When FeB-type titanium monoboride is calculated with PBEsol, the cell length a is 6.058 Å, the unit-cell parameter b is 3.033 Å and the lattice constant c is 4.527 Å. When TiB (Pnma) is measured, a = 6.12, b = 3.06, c = 4.56 Å (diffraction, on the paper's own axes).
We ran revPBE+D3 on alunite (KAl<sub>3</sub>(SO<sub>4</sub>)<sub>2</sub>(OH)<sub>6</sub>) and found that its theoretical E<sub>gap</sub> is 5.8 eV.
We ran HSEsol on cubic Ni<sub>2</sub>SiO<sub>4</sub> (nickel orthosilicate) [Fd-3m, No. 227] and found that its ΔE<sub>f</sub> is -2.1 eV per atom. In experiments on it, the formation enthalpy is -328 kcal/mol (spinel, 298 K).
We ran optB86b-vdW on ScCo2 [Fd-3m] and found that its ΔE<sub>f</sub> is -0.4 eV per atom. When it is measured, the formation enthalpy is -97.5 kJ/mol (give or take 0.022, by direct synthesis calorimetry).